crystal & symmetry & theory & result & experiment \\
\hline
Cs$_2$Sb$_2$O$_2$F$_{10}$ & P2/m, No. 10 & HSE06 & computed min. direct gap 5.14 eV & - \\
Bi$_4$Cu$_2$Co$_2$Hf$_3$ & P$\bar{4}$m2, No. 115 & HSE06 & computed min. direct gap 0.15 eV & - \\
Zn3TeO6 & Ia-3 & HSE06 & computed min. direct gap 2.95 eV & - \\
LuOBr & R$\bar{3}$m, No. 166 & HSE06 & computed min. direct gap 5.16 eV & - \\
BaSrHgSn & F-43m & HSE06 & computed min. direct gap 0.70 eV & - \\
SnZnAg$_2$Te$_4$ & I$\bar{4}$, No. 82 & HSE06 & computed min. direct gap 0.88 eV & - \\
Cu$_3$KO$_2$ & P$\bar{3}$m1, No. 164 & HSE06 & computed min. direct gap 2.85 eV & - \\
GaBa$_3$N$_3$ & P2$_1$/c, No. 14 & HSEsol & computed min. direct gap 2.44 eV; ρ 6.45 g/cm³; ΔE vs. competing phases 35 meV/atom & - \\
Cu$_2$GeO$_3$ & C2/c, No. 15 & HSE06 & computed min. direct gap 2.57 eV; ρ 5.57 g/cm³; ΔE vs. competing phases 87 meV/atom & - \\
Cu$_4$Lu$_2$O$_5$ & P2$_1$/m, No. 11 & HSE06 & computed min. direct gap 2.07 eV; computed E$_{gap}$ with SO coupling 2.04 eV & - \\
Be$_{24}$Mg$_6$Se$_{25}$S$_5$ & Pm, No. 6 & HSE06 & computed min. direct gap 2.80 eV & - \\
ordered W$_{0.5}$Mo$_{0.5}$Se$_2$ & P$\bar{6}$m2, No. 187 & HSE06 & computed min. direct gap 1.69 eV & W0.5Mo0.5Se2 (alloy, P63/mmc): smallest direct gap = 1.56 eV (optical absorption at room temperature) \\